{"formula": "Pb3Si3Ge2", "sg": "Pmm2, No. 25", "xc": "HSE06", "calculated bandgap energy [eV]": 0.00}
{"formula": "BiLi2NaBr6", "sg": "R-3, No. 148", "xc": "TASK", "calculated bandgap energy [eV]": 4.65}
{"formula": "AuY", "sg": "Cmcm, No. 63", "xc": "HSEsol", "calculated bandgap energy [eV]": 0.00}
{"formula": "Al2InN3", "sg": "P-3m1, No. 164", "case": "at 6 GPa", "xc": "LDA", "calculated bandgap energy [eV]": 2.47}
{"formula": "CuBaGe2", "sg": "R-3m, No. 166", "xc": "HSE06", "calculated bandgap energy [eV]": 0.00}
{"formula": "SrZnO2", "sg": "R-3m", "xc": "HSE06", "calculated bandgap energy [eV]": 3.80, "expt.": "SrZnO2 (Pnma): band gap 3.95 eV (nanostructure, optical absorption edge)"}
{"formula": "AuCuLa10", "sg": "I4/mmm, No. 139", "xc": "HSE06", "calculated bandgap energy [eV]": 0.00}
{"formula": "zinc-blende beryllium telluride", "xc": "MGGAC", "calculated bandgap energy [eV]": 2.91, "expt.": "band gap 2.8 eV"}
{"formula": "ZnHg2Se3", "sg": "P3m1, No. 156", "case": "at 2 GPa", "xc": "LDA", "calculated bandgap energy [eV]": 0.00}
{"formula": "Al3Ga5Sb8", "sg": "Amm2, No. 38", "xc": "M06-SX", "calculated bandgap energy [eV]": 1.25}
{"formula": "Mo3W2Ta4", "sg": "P-3m1, No. 164", "xc": "HSE03", "calculated bandgap energy [eV]": 0.00}
{"formula": "Hf2ZrTi3N6", "sg": "C2/m", "xc": "HISS", "calculated bandgap energy [eV]": 0.00}
{"formula": "bismuth(III) phosphate", "sg": "Cmcm, No. 63", "xc": "optB86b-vdW", "calculated bandgap energy [eV]": 3.78, "expt.": "BiPO4 (phase not stated): optical gap 4.2 eV (Tauc-type extrapolation, hydrothermal powder, UV-Vis diffuse reflectance)"}
{"formula": "SnCu2Ag", "sg": "P4mm, No. 99", "xc": "HSE06", "calculated bandgap energy [eV]": 0.00}
{"formula": "SnCd2Se3S", "sg": "Cm, No. 8", "xc": "r2SCAN", "calculated bandgap energy [eV]": 1.61}
{"formula": "Nb2MoAlC2", "sg": "P63mc", "xc": "PBEsol", "calculated bandgap energy [eV]": 0.00}
{"formula": "3R-MoSSe", "case": "+1.5% biaxial strain in the (0001) plane", "xc": "vdW-DF", "calculated bandgap energy [eV]": 0.60, "expt.": "MoSSe (Janus 1H monolayer, P3m1): optical gap 1.75 eV (monolayer, 77 K, photoluminescence)"}
{"formula": "AuAgCs4PAs", "sg": "Cm, No. 8", "xc": "HSE06", "calculated bandgap energy [eV]": 1.47}
{"formula": "AuRbSe", "sg": "Cmcm, No. 63", "xc": "r2SCAN50", "remark": "doubtful: the step to a band edge, which was taken from another method's bands, may not hold here", "calculated bandgap energy [eV]": 5.10}
{"formula": "Ni4PdSc", "sg": "F-43m, No. 216", "case": "+3% uniaxial strain along [110], other dimensions held", "xc": "HSE06", "calculated bandgap energy [eV]": 0.00}
{"formula": "Pt3O8", "sg": "R-3, No. 148", "xc": "HSE06", "calculated bandgap energy [eV]": 0.00}
{"formula": "Mn2PbI6", "sg": "C2/m, No. 12", "xc": "PBEsol0", "calculated bandgap energy [eV]": 3.90}
{"formula": "gray antimony (Sb)", "case": "+1.12% shear strain between [1-100] and [0001]", "xc": "PBEsol", "calculated bandgap energy [eV]": 0.00, "expt.": "unstrained Sb (amorphous): band gap 0.1 eV"}
{"formula": "KNaCdTe2", "sg": "I-4m2", "xc": "HSE06", "calculated bandgap energy [eV]": 1.74}
{"formula": "SrPbAlTaO6", "sg": "F-43m", "xc": "GW (G0W0@r2SCAN)", "calculated bandgap energy [eV]": 4.66}
{"formula": "rhombohedral barium titanium oxide", "sg": "R3m, No. 160", "case": "+0.5% uniaxial strain along [11-20]", "xc": "DD-PBE0", "calculated bandgap energy [eV]": 3.72, "expt.": "unstrained BaTiO3 (tetragonal, P4mm): band gap 3.3 eV"}
{"formula": "AuYSTe", "sg": "R-3m, No. 166", "case": "on the lattice of LaAuSTe", "xc": "MS-B86bl", "calculated bandgap energy [eV]": 0.00}
{"formula": "PbCuNi2", "sg": "I4/mmm, No. 139", "xc": "HSE06", "calculated bandgap energy [eV]": 0.00}
{"formula": "Pd4NbHf", "sg": "Pmmm, No. 47", "case": "on the lattice of TaNbPd4", "xc": "r2SCAN", "calculated bandgap energy [eV]": 0.00}
{"formula": "ScMoB2", "sg": "Amm2", "xc": "r2SCAN+D3(BJ)", "calculated bandgap energy [eV]": 0.00}
{"formula": "sudovikovite (platinum(IV) selenide)", "case": "on the lattice of CrSe2", "xc": "r2SCAN", "calculated bandgap energy [eV]": 0.45, "expt.": "PtSe2 (1T, P-3m1): band gap 0.62 eV (film, bilayer, scanning tunneling spectroscopy)"}
{"formula": "MgCdTe2", "sg": "Pm", "xc": "HSE06", "calculated bandgap energy [eV]": 2.04}